1. cubic CdS (F-43m): GW (G0W0 from LDA) calculated energy band gap 1.99 eV [lab value: band gap 2.42 eV (sphalerite, 298 K)]
2. hexagonal BaI2: HSE06@PBE calculated energy band gap 3.77 eV
3. orthorhombic ordered Ta0.5Nb0.5MoAl6 (Pmmm), -1.2% uniaxial strain along [100]: revTPSS calculated energy band gap 0.00 eV
4. orthorhombic Cl6Cs2GeHg (Amm2), +0.75% uniaxial strain along [001]: GGA-PBEsol calculated energy band gap 0.00 eV
5. orthorhombic O5TeZr (Amm2): TPSS calculated energy band gap 0.45 eV
6. hexagonal ScGaGe (scandium gallium germanide) (P63/mmc): r²SCAN calculated energy band gap 0.00 eV
7. tetragonal Pb2TiSnO6 (lead titanium tin oxide) (P4mm), -3.6% uniaxial strain along [001], other dimensions held: GGA-PBE calculated energy band gap 2.40 eV
8. monoclinic CGe3Ta4 (Pm): GGA-PBEsol calculated energy band gap 0.00 eV
9. trigonal Te (P3221): r²SCAN (remark: doubtful: the gap is so narrow that the bands may be crossed or inverted) calculated energy band gap 0.12 eV [lab value: band gap 0.33 eV]
10. YLuSi2O7 (C2/c): r²SCAN calculated energy band gap 5.35 eV
11. CdHfO2Se (P4/mmm): GGA-PBE calculated energy band gap 0.00 eV
12. trigonal ordered MoS0.25Se1.75 (P3m1), -1.5% biaxial strain in the (0001) plane: GLLB-SC calculated energy band gap 1.01 eV
13. PtNi3 (P2/m), at 4 GPa: GGA-PBEsol calculated energy band gap 0.00 eV
14. rhombohedral LiBiO3 (lithium bismuth oxide) (R-3), on the lattice of LiNbO3: HSE06@PBE calculated energy band gap 2.99 eV [lab value: unstrained LiBiO3 (Pccn): optical gap 1.7 eV (diffuse reflectance)]
15. MgZn4S4Se (R3m), -0.75% biaxial strain in the (10-10) plane: GGA-PBEsol calculated energy band gap 1.60 eV
16. trigonal ordered MoS1.5Se0.5 (P3m1): HSE06@PBE calculated energy band gap 1.18 eV [lab value: MoS1.5Se0.5 (alloy, P63/mmc): optical gap 1.79 eV (1 layer, photoluminescence)]
17. pyrite-type RuSe2, at 6 GPa: GGA-PBEsol (remark: doubtful: the gap is so narrow that the bands may be crossed or inverted) calculated energy band gap 0.13 eV [lab value: RuSe2 (Pa-3) at ambient pressure: optical gap 1.0 eV (300 K, direct)]
18. rhombohedral Ga2NSb (R3m): GGA-PBE calculated energy band gap 0.00 eV
19. monoclinic GaInO3 (gallium indium oxide) (Cm): HSE06@PBE calculated energy band gap 2.54 eV [lab value: GaInO3 (β-Ga2O3 type, C2/m): band gap 3.3 eV (approximate)]
20. trigonal InGaAlAs3 (indium gallium aluminum arsenide) (P3m1), on the lattice of InGaAlP3: HSEsol calculated energy band gap 1.48 eV
21. trigonal ordered Ga0.5Al0.5N (P3m1): GW (G0W0 from PBE) calculated energy band gap 4.04 eV
22. monoclinic ordered Sn0.25Ge0.75S (Pm), +1% uniaxial strain along [100], other dimensions held: GGA-PBEsol calculated energy band gap 0.00 eV [lab value: Sn0.25Ge0.75S (Pnma): band gap 1.4 eV (nanostructure, diffuse reflectance)]
23. tetragonal Ge2NbO8Sc (I-4): HSE03 calculated energy band gap 4.18 eV
24. Zn2SSe (P3m1), -1.5% biaxial strain in the (0001) plane: RPBE calculated energy band gap 1.42 eV